Within r2SCAN, for one domain at 0 K, kappa-Ga2O3 [Pna21] is found to have a magnitude of d33 along [001] of 4.6 pC/N.
the lithium zinc indium fluoride LiZnInF6 [P321, #150] was studied in r2SCAN meta-GGA, where its volumetric mass density equals 4.74 g/cc, its energy relative to competing phases equals 28 meV atom⁻¹ and its cohesive energy per atom equals 4.00 eV atom⁻¹.
Within r2SCAN+rVV10, the radium calcium fluoride RaCaF4 [Cmc21, #36] is found to have an atomic volume of 18.0 Å³ per atom.
Within r2SCAN meta-GGA, the (011) surface plane of vanadium nickel phosphide VNi2P3 [Pnma, #62] (no spin) is found to have a surface formation energy of 0.98 J/m².
The (010) surface plane of magnesium niobium nitride Mg2NbN3 [Cmc21, #36] was studied in r2SCAN meta-GGA, where its surface formation energy equals 1.70 J/m².
Within Boltzmann equation in r2SCAN+rVV10, with Se's mass set to 32.1, TlScSe2 [R-3m] (temperature: 300, mass of: Se, mass: 32.1) is found to have a κl,avg (300 K, BTE, r2SCAN, mass of one element modified) of 2.35 W/mK, a lattice thermal conductivity along the most conductive direction at 300 K (BTE, r2SCAN, atomic mass of one element changed) of 2.66 W/mK, a κ_lat along the lowest-conductivity axis (T = 300 K, BTE, r²SCAN, mass of one atomic species changed) of 1.72 W/mK, a ratio of maximum to minimum directional lattice thermal conductivity at 300 K from the Boltzmann transport equation with r2SCAN and an altered atomic mass for one element of 1.55, a mean phonon thermal conductivity of the isotopically pure crystal at 300 K from the Boltzmann transport equation in r2SCAN, with the mass of one element altered of 2.37 W/mK and an average phonon linewidth-to-frequency ratio at 300 K from the r2SCAN Boltzmann transport equation with the mass of one element modified of 3.05 %.
Within r2SCAN, of the electrons alone, at long wavelengths, hexagonal La2O3 [P-3m1, #164] is found to have a n_max − n_min of 0.028 and a refractive index of 2.110. When it is measured, the refractive index is 2.
the Ba-Sn compound BaSn3 [P63/mmc, #194] was studied in r2SCAN meta-GGA, where its atomic volume equals 32.3 Å³ per atom. In experiments on BaSn3 (P63/mmc), the volume is 30.93 Å³/atom (120 K, diffraction).
Within r2SCAN+rVV10, InAsO3 [R3m, #160] is found to have a net magnetic moment μ of 0.00 μ_B/atom.
SrOHI [Pnma, #62] was studied in r2SCAN meta-GGA, where its electron density-of-states effective mass equals 0.32 m₀, its hole density-of-states effective mass equals 2.95 m₀, its closest approach in energy of the next band to the lowest conduction band in the vicinity of the CBM equals 0.36 eV, its lightest principal electron mass equals 0.28 m₀, its largest principal value of the conduction-band effective mass tensor equals 0.37 m₀ and its absolute CBM offset between spin channels equals 0.00 eV.
ZrSnB2O6 [R-3, #148] was studied in rev-vdW-DF2, where its net magnetic moment μ equals 0.00 μ_B/atom.
PbLa2Te4 [I-42d] was studied in r2SCAN+rVV10, where its formation energy equals -1.46 eV atom⁻¹.
Within r2SCAN meta-GGA, TbPd2Cu3 [P6/mmm] is found to have an atomic volume of 15.8 Å³ per atom.
CdAg2GeTe3Se [Cm, #8] was studied in HSE06 with spin-orbit coupling where it matters, over all directions, where its average electron effective mass equals 0.11 m₀.
RbTlCl4 [I41/a] was studied in r2SCAN+rVV10, where its formation energy equals -1.43 eV atom⁻¹.
Within r2SCAN meta-GGA, ScZnIn [P-62m] is found to have an atomic volume of 19.7 Å³ per atom.